DFT results

Sn2Sb2O7 (P2_1/c)
functional: PBEsol
calculated bandgap energy: 1.42 eV

anti-Ruddlesden-Popper Ba4Sb2O (I4/mmm), +1.5% uniaxial strain along [110]
functional: r2SCAN
mean transverse normal strain: -0.368 %

Al3As2Sb (I-4m2)
functional: PBE+D3
wavenumber of the lowest-lying optical phonon at the Brillouin zone centre (negative if imaginary): 70.27 cm^-1

Al2PAs (P3m1)
functional: PET-OMat-S (machine-learned potential)
average volume per atom: 22.2 Å³ per atom

NiSi2 (Fm-3m)
functional: PBE
density of states within about 0.2 eV of the Fermi energy: 0.304 states/eV per atom
average Fermi velocity: 6.854 10⁵ m/s
G_VRH: 47.35 GPa
modulus of elasticity (Hill average): 128.1 GPa
elastic tensor component C11: 181.2 GPa
elastic tensor component C12: 127.0 GPa

AlB3N4 (Pmm2), at 1.5 GPa
functional: PBE+D3(BJ)
calculated bandgap energy: 2.25 eV

osbornite (TiN), -1.5% biaxial strain in the (110) plane
functional: PBE
average volume per atom: 9.4 Å³ per atom
experiment: unstrained TiN (Fm-3m): volume 9.49 Å³/atom (diffraction)

HgPbSe2 (P3m1)
functional: PBE+D3(BJ)
average volume per atom: 34.4 Å³ per atom

Cu3GaN (Pm-3m), at 10 GPa
functional: PBE
average volume per atom: 11.8 Å³ per atom

ordered Cd0.5Zn0.5O (P3m1), +4.5% biaxial strain in the (0001) plane, other dimensions held
functional: PBE
wavenumber of the lowest-lying optical phonon at the Brillouin zone centre (negative if imaginary): 76.35 cm^-1

half-Heusler TiCoAs (F-43m), at 10 GPa
functional: PET-OMat-S (machine-learned potential)
wavenumber of the lowest-lying optical phonon at the Brillouin zone centre (negative if imaginary): 269.8 cm^-1

Ga3AlN3Sb (P3m1)
functional: TPSS
calculated bandgap energy: 0.00 eV

TaWCo6 (P-6m2)
functional: SevenNet-l3i5 (machine-learned potential)
wavenumber of the lowest-lying optical phonon at the Brillouin zone centre (negative if imaginary): 72.85 cm^-1

Ti3Ta2NbC6 (P3m1), +0.8% biaxial strain in the (0001) plane
functional: PBEsol
lattice parameter along the a axis: 3.122 Å
c-axis length: 15.05 Å
density ρ: 8.765 g/cm³
average nearest-neighbor distance: 2.189 Å
shortest Nb–neighbor distance in the first coordination shell: 2.209 Å
longest Nb–neighbour distance in the first coordination sphere: 2.213 Å

ZrWTe8 (P422)
functional: WC
average volume per atom: 29.6 Å³ per atom

CaHgPbSe3 (P-6)
functional: PBE0@PBE
calculated bandgap energy: 1.37 eV